rhombohedral AlGaAsSb (R3m) by GGA-PBEsol -> energy of formation -0.21 eV per atom
rhombohedral AlScN2 (R3m) by mBJ (remark: doubtful: the k-points may have missed a band edge, or a crossing of bands) -> hole mass (harmonic mean over directions) 4.687 m_e
rhombohedral AlIn4P5 (R3m) by GGA-PBE -> lattice constant a 4.147 Å, lattice constant c 50.85 Å, density 4.216 g/cm³, mean distance to the nearest neighbour 2.514 Å
trigonal ZnHgCdS3 (P3m1) by Stillinger-Weber (force field) -> elastic constant C44 27.24 GPa, Poisson's ratio (Hill average) 0.314, longitudinal speed of sound in a polycrystal 4.605 km/s, transverse speed of sound in a polycrystal 2.398 km/s, elastic Debye temperature 280.6 K
triclinic Al2GaInS5O (P1), (001) plane strained biaxially by -1.5% by GGA-PBEsol -> hole mass (harmonic mean over directions) 1.022 m_e, energy relative to the unstrained cell 3.786 meV/atom, mean in-plane stress, positive in tension -2.181 GPa
rhombohedral MnGe3SSe3 (R3m) by GGA-PBEsol -> net moment 0.62 μB per atom
cubic NiHfGe (F-43m), (001) plane strained biaxially by -2% by GGA-PBEsol (remark: without LO-TO splitting) -> top optical phonon 262 cm⁻¹
cubic HgNdMgNa (F-43m), under uniaxial strain of +1% in the [001] direction by r²SCAN (remark: not the ground state) -> density of states within about 0.2 eV of the Fermi level 1.843 states/eV per atom, mean Fermi velocity 1.708 10⁵ m/s, spin polarisation near the Fermi level 49.41 %, largest spin moment on one atom 3.286 μB, energy relative to the unstrained cell -0.013 meV/atom, uniaxial stress, positive in tension 0.057 GPa
orthorhombic Ga2PN (Ima2), Ima2-ordered by LDA -> volume 15.3 Å³ per atom
monoclinic YScSi2O7 (C2) by GGA-PBE (remark: doubtful) -> hole mass (harmonic mean over directions) 2.498 m_e
tetragonal MnBaSb2 (I4/mmm), external pressure of 1 GPa by WC -> largest spin moment on one atom 3.786 μB [measured: MnBaSb2 (I4/mmm): ordered moment 3.95 μB (for Mn, at 4 K, by neutron diffraction, on a single crystal)]
trigonal GaInTe2 (P3m1) by HSE06@PBE -> computed band gap 0.83 eV